Calculations on the (100) surface of Cs3Ag2Cl3Br2 (space group I4/mmm) (10.2 Å film) with BEEF-vdW yield an E_vac − E_CBM of 3.00 eV. Calculations on rhombohedral B2PSb(11-20) (space group R3m) (6.9 Å film) with DFT-r2SCAN yield an E_vac − E_CBM of 4.69 eV. Calculations on monoclinic Ga6PAs5(100) (space group C2) (17.9 Å film) with MS0 yield an E_vac − E_CBM of 3.95 eV. With TPSS, we obtain for tetragonal Pb3SnSe3Te(110) (space group P4mm) (15.7 Å film) an E_vac − E_CBM of 3.79 eV. Calculations on the (11-20) facet of trigonal Ca3N2 (calcium nitride) (space group P-3m1) (7.7 Å film) with DFT-PBEsol yield an E_vac − E_CBM of 2.13 eV. With r2SCAN+rVV10, we obtain for an ultrathin sheet of monoclinic BaSe2O5 (barium diselenite) (space group C2/c) (1 layer) an E_vac − E_CBM of 2.78 eV. With DFT-PBEsol, we obtain for the (100) surface of Cs4TeHI (space group I4mm) (14.1 Å film) an E_vac − E_CBM of 1.55 eV. With DFT (LDA), we obtain for orthorhombic ordered AlP0.5Sb0.5(110) (space group Pmc21) (10.6 Å film) an E_vac − E_CBM of 4.06 eV. With DFT-r2SCAN, we obtain for rhombohedral ordered BaS0.25Se0.75(11-20) (space group R-3m) (6.9 Å film) an E_vac − E_CBM of 2.16 eV. Calculations on a sheet of NiRe2O8 (space group P-3m1) (2 layers) with LAK yield an E_vac − E_CBM of 4.99 eV. With DFT-r2SCAN, we obtain for monoclinic CsBeCl3(110) (space group C2/m) (14.0 Å film) an E_vac − E_CBM of 0.57 eV. With HISS, we obtain for an ultrathin sheet of monoclinic ordered Sn0.5Ge0.5SSe (space group P21/m) (2 layers) an E_vac − E_CBM of 5.32 eV. With rev-vdW-DF2, we obtain for an ultrathin sheet of orthorhombic GeTe (germanium monotelluride) (space group P212121) (2 layers) an E_vac − E_CBM of 4.19 eV. Experimentally, GeTe (R3m) has an electron affinity of 4.2 eV (2e+20 carriers per cm³, from Al-Al2O3-GeTe junction, tunnelling). Calculations on the (001) facet of tetragonal InAs (indium(III) arsenide) (space group P42/mnm) (8.6 Å film) with WC yield an E_vac − E_CBM of 4.40 eV. Experiment gives InAs (F-43m) an electron affinity of 4.9 eV. Calculations on trigonal ULa2O6(11-20) (space group P-3m1) (3.9 Å film) with r2SCAN+rVV10 yield an E_vac − E_CBM of 3.12 eV. With BLYP, we obtain for the (010) facet of orthorhombic RbVO3 (rubidium metavanadate) (space group Pbcm) (5.7 Å film) an E_vac − E_CBM of 2.71 eV. Calculations on rhombohedral ordered Cd0.8Hg0.2Se0.4Te0.6(010) (space group R3m) (9.0 Å film) with HSEsol yield an E_vac − E_CBM of 4.00 eV. Calculations on tetragonal BeCd3Te4(100) (space group I-42m) (12.5 Å film) with WC yield an E_vac − E_CBM of 4.65 eV. Calculations on rhombohedral CsYbS2(11-20) (space group R-3m) (5.9 Å film) with DFT-HSE06 (remark: 4f levels left out) yield an E_vac − E_CBM of 1.65 eV. With DFT-PBEsol, we obtain for the (010) surface of Ga2AlAs3 (space group Cc) (3.5 Å film) an E_vac − E_CBM of 3.47 eV. With r2SCAN+D3(BJ), we obtain for an ultrathin sheet of monoclinic ordered In0.25Ga0.75Se (space group P2/m) (2 layers) an E_vac − E_CBM of 3.90 eV. With DFT-HSE06, we obtain for monoclinic ordered Cd0.25Zn0.75Se0.5Te0.5(010) (space group Cm) (6.3 Å film) an E_vac − E_CBM of 3.37 eV. With TM, we obtain for an ultrathin sheet of orthorhombic GeAs2 (germanium diarsenide) (space group Pbam) (2 layers) an E_vac − E_CBM of 4.03 eV. With HSE06@PBE, we obtain for the (110) facet of orthorhombic Li2SiO3 (lithium metasilicate) (space group Cmc21) (14.0 Å film) an E_vac − E_CBM of 1.20 eV. Calculations on tetragonal CaCoF4(101) (space group I41/a) (9.4 Å film) with N12 yield an E_vac − E_CBM of 3.84 eV. With rSCAN, we obtain for the (100) facet of orthorhombic SrS3 (strontium trisulfide) (space group Aea2) (6.7 Å film) an E_vac − E_CBM of 3.47 eV. With HSE06+D3, we obtain for a sheet of InGa5Se2S4 (space group Cm) (2 layers) (remark: doubtful) an E_vac − E_CBM of 3.95 eV. Calculations on an ultrathin sheet of monoclinic ZrSnS4 (space group P21/m) (1 layer) with optB86b-vdW yield an E_vac − E_CBM of 5.41 eV. Calculations on tetragonal ScAgTe2(001) (space group P-421m) (13.7 Å film) with DFT-HSE06 yield an E_vac − E_CBM of 3.96 eV. Calculations on an ultrathin sheet of hexagonal ZrSe2 (zirconium diselenide) (space group P63mc) (2 layers) with r2SCAN+D3(BJ) (remark: doubtful) yield an E_vac − E_CBM of 5.20 eV. Experiment gives ZrSe2 (P-3m1) an electron affinity of 5.02 eV ((001) face, photoemission threshold minus known band gap). With DFT-r2SCAN, we obtain for tetragonal ordered Cs0.2Rb0.8Br(100) (space group I4/mmm) (9.8 Å film) an E_vac − E_CBM of 1.20 eV. With DFT-r2SCAN, we obtain for rhombohedral MgPb3S2Se2(10-10) (space group R-3m) (4.7 Å film) an E_vac − E_CBM of 3.05 eV.